Simulation summary

Q: What does AM05 give for LaAuZn$_2$Ga (#22)?
A: The atomic volume is 19.3 Å³ per atom.

Q: What does GGA-PBEsol give for tungsten phosphide (#109)?
A: The phonon-limited basal-plane resistivity at 300 K is 27.25 μΩ·cm, the phonon resistivity ρ$_{ph}$ parallel to c at T = 300 K is 22.67 μΩ·cm, the total EPC strength λ is 0.634 and the conduction-electron mean free path at 300 K is 4.726 nm.
When WP (Pnma) is measured, the electron–phonon coupling constant is 0.453 (single crystal, by McMillan's formula, McMillan formula). When WP (orthorhombic MnP-type (B31), Pnma) is measured, the resistivity is 40 μΩ cm (single crystal, 295 K, four-probe resistivity).

Q: What does GGA-PBEsol give for ZnIn$_2$SeS$_3$ (#8)?
A: The atomic volume is 24.3 Å³ per atom.

Task: estimate the r²SCAN-L result for Ti4GaC2Se (P-6m2).
Answer: electronic density of states near the Fermi level (within about 0.2 eV) 0.285 states/eV per atom

Task: estimate the r²SCAN result for FeNi$_4$ (#87).
Answer: longitudinal acoustic velocity (polycrystalline average) 6.137 km/s, v$_t$ (polycrystal) 3.259 km/s and Debye temperature from elastic constants 490.7 K

Task: estimate the TASK result for magnesium antimonide (#164).
Answer: computed band gap E$_g$ 1.46 eV
Experimentally, Mg3Sb2 (P-3m1) has a band gap of 0.82 eV (hexagonal).

Q: What does GGA-PBEsol give for BaZn$_2$InSn (#119)?
A: The ΔE$_f$ is -0.40 eV atom⁻¹.

Q: What does GGA-PBEsol give for BaSrPtGe (#160)?
A: The room-temperature resistivity is 63.5 μΩ·cm.

Task: estimate the r²SCAN result for Hg$_2$Zn$_2$Se$_3$Te (#8) (under biaxial strain of +2.4% in the (001) plane, other dimensions fixed).
Answer: lowest zone-center optical phonon frequency (negative if imaginary) 23.71 cm^-1

Task: estimate the r²SCAN+D3(BJ) result for ThOHBr (R-3m) (on the lattice of ThOHCl) (remark: without LO-TO splitting).
Answer: highest phonon wavenumber at q = 0 (without LO–TO splitting) 1326 cm^-1

Q: What does PET-OMat-S (machine-learned potential) give for FePt$_3$B$_2$ (#42) (lattice parameters set to FeNi$_3$B$_2$ values) (remark: without LO-TO splitting)?
A: The highest phonon wavenumber at q = 0 (without LO–TO splitting) is 729 cm^-1.

Q: What does HSE give for PbRu2O6 (P-31m)?
A: The computed band gap E$_g$ is 0.00 eV.

Task: estimate the HSE result for HfPd (#129).
Answer: atomic volume 18.3 Å³ per atom

Task: estimate the SevenNet-0+D3(BJ) (machine-learned potential) result for Ag$_2$CdSiSe$_2$Te$_2$ (#5).
Answer: ΔE$_f$ -0.21 eV atom⁻¹

Q: What does r²SCAN give for Sc$_2$InAlN$_4$ (#10) (uniaxial strain ∥ [100]: +3.6%)?
A: The elastic strain energy is 13.17 meV atom⁻¹ and the uniaxial stress (+ tensile, − compressive) is 10.32 GPa.

Q: What does HISS+SOC give for Y$_2$ZnGeO$_6$ (#146)?
A: The atomic volume is 11.3 Å³ per atom.

Task: estimate the GGA-PBEsol result for Mg$_2$LiInSe$_4$ (#8).
Answer: hole effective mass (harmonic mean over directions) 0.585 m_e

Task: estimate the r²SCAN result for In2Sn (C2/m).
Answer: lowest zone-center optical phonon frequency (negative if imaginary) 22.13 cm^-1

Q: What does OFR2 give for Hf2Ge (I4/mcm) (-1% uniaxial strain along [110])?
A: The electronic density of states near the Fermi level (within about 0.2 eV) is 0.372 states/eV per atom, the elastic strain energy is 1.568 meV atom⁻¹ and the uniaxial stress (+ tensile, − compressive) is -2.291 GPa.

Q: What does r²SCAN+rVV10 give for Zn$_2$Al (#139)?
A: The electronic density of states near the Fermi level (within about 0.2 eV) is 0.236 states/eV per atom and the mean magnitude of the group velocity on the Fermi surface is 14.63 10⁵ m/s.

Q: What does AM05 give for Mg7S2Se3Te2 (R3m)?
A: The computed smallest valence-to-conduction band gap at the same k-point is 1.502 eV.

Task: estimate the r²SCAN result for Sc$_6$Al$_2$BO (#225).
Answer: ΔE$_f$ -1.06 eV atom⁻¹

Task: estimate the SevenNet-l3i5 (machine-learned potential) result for Ni$_5$AlAs (#123).
Answer: atomic volume 12.3 Å³ per atom

Task: estimate the mBEEF result for CaAu$_3$Si (#107).
Answer: electronic density of states near the Fermi level (within about 0.2 eV) 0.342 states/eV per atom

Q: What does DFT-LDA give for Hf3InB (Pm-3m)?
A: The ΔE$_f$ is -0.39 eV atom⁻¹.

Q: What does HLE17 give for Ca2TeF2 (I4/mmm) (on the lattice of Sr2TeF2)?
A: The computed band gap E$_g$ is 2.06 eV.

Q: What does GGA-PBEsol give for cubic antiperovskite K$_3$OI?
A: The atomic volume is 29.2 Å³ per atom.
Measurements on it find a volume of 29.49 Å³/atom (diffraction).

Task: estimate the PBEsol+D3 result for CaClI (C2/m).
Answer: computed band gap E$_g$ 4.01 eV

Task: estimate the PET-OMat-S (machine-learned potential) result for NbW$_2$VC$_4$ (#35).
Answer: lowest zone-center optical phonon frequency (negative if imaginary) 175.2 cm^-1

Q: What does r²SCAN give for Hf6PtAl2 (P-62m) (-1% biaxial strain in the (11-20) plane) (remark: without LO-TO splitting)?
A: The highest phonon wavenumber at q = 0 (without LO–TO splitting) is 326 cm^-1.

Q: What does GGA-PBEsol give for Na3BiS4 (I-43m) (remark: without LO-TO splitting)?
A: The highest phonon wavenumber at q = 0 (without LO–TO splitting) is 321 cm^-1.

Q: What does rMS-RPBEl give for Y$_2$NiMg (#123)?
A: The ΔE$_f$ is -0.22 eV atom⁻¹.